First-principles data

compound, symmetry, system, theory, remark, result, experiment
monoclinic Ga7As5Sb2, No. 8, "neutral vacancy on the Sb sublattice (V_Sb) (site 2 of 2), 42-atom cell, chemical potentials of the pure elements", DFT (PBEsol), -, formation enthalpy 2.17 eV, -
cubic Rb2AcOsO6, No. 225, "(110) surface plane, film thickness 6.1 Å", DFT (PBEsol), -, work function φ 3.08 eV, -
hexagonal BaPt2In, No. 194, -, hybrid DFT (HSE06), doubtful, D(E) averaged from about 0.2 eV below to about 0.2 eV above EF 0.351 states/eV per atom, -
orthorhombic In2Al2NAs3, No. 38, "neutral vacancy on the As sublattice (V_As) (site 2 of 2), 32-atom cell, chemical potentials of the pure elements", DFT (LDA), doubtful: it includes the strain energy of another functional's geometry, formation enthalpy 1.22 eV, -
C15 NbCr2, -, "substitutional vanadium impurity at the Cr site, 1-in-16 replacement", DFT (LDA), -, D(E) averaged from about 0.4 eV below to about 0.4 eV above EF 1.105 states/eV per atom, -
Ca2BiF, P4/nmm, "(001) surface, 8.8 Å film", SCAN+rVV10, -, ionization energy 3.27 eV, -
monoclinic CuGaOS, No. 14, "(001) surface plane, film thickness 14.7 Å", HSEsol, -, calculated VBM–CBM gap 1.84 eV, -
tetragonal La2MnPt3As4, No. 115, "neutral vacancy on the La sublattice (V_La), 30-atom cell, chemical potentials of the pure elements", DFT (PBEsol), not the ground state, formation enthalpy 3.94 eV, -
RhCo2NiAl4, R-3m, -, DFT (PBEsol), -, calculated VBM–CBM gap 0.00 eV, -
Au3Ag2Bi3, P63/mcm, "Zn substituting for Ag, 1 in 8", HSEsol, -, D(E) averaged from about 0.4 eV below to about 0.4 eV above EF 0.316 states/eV per atom, -
tetragonal FeCu8, No. 139, "(001) surface plane, film thickness 5.3 Å", hybrid DFT (HSE06), not the ground state, work function φ 4.39 eV, -
BaAuZn2Si, I4mm, "(100) surface, 4.4 Å film", PET-OMat-S (machine-learned potential), -, surface formation energy 0.66 J/m², -
trigonal Mg6IrPd2, No. 164, -, DFT (r2SCAN), -, volume per atom 17.1 A^3/atom, -
tetragonal Mg3IrAu2, No. 123, -, DFT (r2SCAN), -, D(E) averaged from about 0.2 eV below to about 0.2 eV above EF 0.260 states/eV per atom, -
orthorhombic TaFeSi, No. 62, "(100) surface plane, film thickness 6.1 Å", DFT (r2SCAN), -, nearest-neighbor distance averaged over all atoms 2.418 Å; height difference between the highest and lowest nuclei in the film 5.931 Å; shortest interatomic distance d_min 2.286 Å, -
Sr2AlNbO6, Fm-3m, "Fe substituting for Nb, 1 in 4", DFT (r2SCAN), -, unit-cell parameter a 7.737 Å; mean distance between the dopant and its 6 nearest neighbours 1.881 Å; volume change per atom -2.000 %, -
tetragonal Ru2NiCuAl2, No. 99, "neutral Ni on the Cu site (Ni_Cu), 24-atom cell, chemical potentials of the pure elements", DFT (LDA), doubtful: it includes the strain energy of another functional's geometry, formation enthalpy -0.09 eV, -
SrLaPt2P2, P-3m1, "(11-20) surface, 4.1 Å film", HISS, -, work function φ 3.56 eV, -
LuScS2Br2, -, "neutral Lu on the Sc site (Lu_Sc) in a sheet, simulation box of 36 atoms", DFT (PBEsol), -, ionization energy 6.65 eV, -
orthorhombic Sr3SiO, No. 62, -, DFT (PBEsol), -, calculated widest DOS gap near the Fermi level EF 0.282 eV; calculated gap between the highest occupied and lowest unoccupied levels 0.282 eV, "band gap 0.84 eV (powder, diffuse reflectance)"
triclinic LiMoS2, No. 2, "neutral vacancy on the S sublattice (V_S) (site 2 of 4), 32-atom cell, chemical potentials of the pure elements", r2SCAN+rVV10, -, formation enthalpy 4.22 eV, -
rhombohedral HfW2Fe9, No. 166, -, DFT (PBEsol), -, D(E) averaged from about 0.4 eV below to about 0.4 eV above EF 1.257 states/eV per atom; spin polarization P close to the Fermi level -3.35 %; largest single-site spin moment (m_max) 1.460 μ_B, -
trigonal BaMg2P2O8, No. 147, -, hybrid DFT (HSE06), -, volume per atom 15.3 A^3/atom, -
orthorhombic Cs2SnBrI3, No. 71, "(100) surface plane, film thickness 11.5 Å", HISS, -, ionization energy 5.13 eV, -
cubic Nb6WAl, No. 200, "substitutional Cd impurity at the Al site (Cd_Al), 1-in-4 replacement", OFR2, -, D(E) averaged from about 0.4 eV below to about 0.4 eV above EF 0.855 states/eV per atom, -
monoclinic La4H3F9, No. 8, -, DFT (LDA), doubtful: it includes the strain energy of another functional's geometry, formation energy per atom -3.42 eV/atom, -
tetragonal Au3Ag5, No. 119, "(100) surface plane, film thickness 4.1 Å", SevenNet-0 (machine-learned potential), -, surface formation energy 0.85 J/m², -
L12 Fe3Pt, No. 221, "substitutional Ir impurity at the Fe site (Ir_Fe), 1-in-24 replacement", HSE12s, "doubtful: the run may have ended in a false, metastable or unconverged electronic or spin state", D(E) averaged from about 0.4 eV below to about 0.4 eV above EF 0.347 states/eV per atom; spin polarization P close to the Fermi level -48.67 %, -
Ni8Ga2Sb, -, "slab model of the (001) surface, around 11 Å in thickness, indices relative to the ordered structure's axes", vdW-DF3-opt2, -, work function φ 4.83 eV, -
trigonal RbKZn2P2, No. 164, "(11-20) surface plane, film thickness 8.1 Å", DFT (PBEsol), -, CBM depth below vacuum 2.29 eV, -
trigonal YCu2As2, No. 164, "neutral vacancy on the As sublattice (V_As), simulation box of 30 atoms", DFT (r2SCAN), -, mean outward relaxation of the nearest neighbours around the defect 0.672 Å; maximum displacement of a host atom from its unrelaxed position 0.773 Å, -
tetragonal BaScAs, No. 129, "substitutional Pb impurity at the As site (Pb_As), 1-in-8 replacement", TM, -, D(E) averaged from about 0.4 eV below to about 0.4 eV above EF 1.062 states/eV per atom, -